DFT-LDA gives tetragonal Cd3SSe2 (No. 119) a computed minimum direct energy gap of 0.496 eV. GGA-PBEsol gives rhombohedral Ba3La3YO9 (No. 146) an elastic stiffness constant C33 of 172.9 GPa, an elastic stiffness constant C44 of 25.92 GPa, an ω_max(Γ) of the simulation cell of 606.4 1/cm, an alloy formation enthalpy from the R3 parent compounds Ba3Y4O9 and Ba3La4O9 of 15.53 meV atom⁻¹, a Poisson's ratio (Voigt–Reuss–Hill average) of 0.348 and a polycrystalline longitudinal elastic wave velocity v_l of 4.930 km/s. HSE06 hybrid DFT predicts that hexagonal ordered Hf0.5Ti0.5B2 (No. 191) has a computed E_g of 0.00 eV. HISS predicts that monoclinic ordered Ga0.5Al0.5As (No. 12) (in the GaAlP2 lattice) has a computed minimum direct energy gap of 1.292 eV. GGA-PBEsol gives orthorhombic La3YBi4 (No. 65) (shear strain of +4.5% between the [100] and [001] directions) (remark: without LO-TO splitting) a maximum zone-center phonon frequency (no LO-TO splitting) of 153 1/cm. GGA-PBEsol gives trigonal Al3PAs2 (No. 156) (+2.4% isotropic strain within the (0001) plane) a computed E_g of 1.22 eV. r2SCAN meta-GGA gives cubic ordered Al0.25In0.75Se (No. 221) a volume per atom of 24.2 Å³/atom. HSE06 hybrid DFT predicts that MgZrIrAl (F-43m) has a computed E_g of 1.46 eV. GGA-PBEsol predicts that KIn2ClBr2 (I4/mmm) has a bulk modulus of 20 GPa. GGA-PBEsol gives hexagonal YMo2B6 (No. 191) (remark: without LO-TO splitting) a maximum zone-center phonon frequency (no LO-TO splitting) of 919 1/cm. HSE06 hybrid DFT gives SrCaBr2 (R-3m) (-1.5% uniaxial strain along [1-100]) a lowest zone-centre optic mode frequency (negative when imaginary) of 24.87 1/cm. PET-OMat-S (machine-learned potential) gives hexagonal diamond Si (P63/mmc) (+1.5% biaxial strain in the (0001) plane, other dimensions held) (remark: without LO-TO splitting) a maximum zone-center phonon frequency (no LO-TO splitting) of 487 1/cm. When unstrained Si (4-layer polytype, P63/mmc) is measured, the highest zone-centre phonon is 516 cm⁻¹ (powder, Raman at room temperature). GGA-PBEsol predicts that hexagonal Zr3Ti3Ge2As (No. 189) has a density of states within about 0.2 eV of the Fermi energy of 0.377 states/eV per atom. MACE-MPA-0 (machine-learned potential) predicts that ZrNi6Al (P4/mmm) (+3% biaxial strain in the (110) plane) has a lowest zone-centre optic mode frequency (negative when imaginary) of 116.5 1/cm. TASK gives trigonal MgAgCl3 (No. 162) an electron effective mass m* of 0.72 mₑ. HSE06 hybrid DFT predicts that tetragonal HfSnS4 (No. 82) has a computed E_g of 2.55 eV. r2SCAN meta-GGA gives orthorhombic ZrTaB4 (No. 71) a density of states within about 0.2 eV of the Fermi energy of 0.227 states/eV per atom, an isotropically averaged Drude plasma energy of 7.263 eV and a ρ × λ (directional average) of 8.870 10⁻¹⁶ Ω m². r²SCAN+D3(BJ)-ATM predicts that orthorhombic FrTl2NbSe2S2 (No. 42) has a mean electronic dielectric constant ε_∞ of 5.835 and a polarization-averaged long-wavelength refractive index of 2.416. HSE06 hybrid DFT predicts that rhombohedral TiNb4 (No. 166) (remark: doubtful: it includes the strain energy of another functional's geometry) has a heat of formation of 0.04 eV/atom. MACE-MPA-0 (machine-learned potential) predicts that hexagonal Ti3Ir2NiZn3 (No. 189) has a heat of formation of -0.53 eV/atom. r2SCAN meta-GGA predicts that tetragonal AuIn3P2Se2 (No. 115) (in the AgIn3P2Se2 lattice) has a lowest zone-centre optic mode frequency (negative when imaginary) of -25.77 1/cm. r²SCAN+D3(BJ)-ATM predicts that Sr3Ti2SnO9 (P-3m1) has a volume per atom of 12.3 Å³/atom. PET-OMAD-S (machine-learned potential) predicts that orthorhombic GaAl2N3 (No. 44) has a volume per atom of 10.8 Å³/atom. PET-OMat-S (machine-learned potential) predicts that orthorhombic Sr2Mn2SnGe (No. 74) (remark: not the ground state; doubtful: the cell and its end members may not have kept one structure) has an alloy formation enthalpy from the P4/nmm parent compounds SrMnSn and SrMnGe of 26.53 meV atom⁻¹.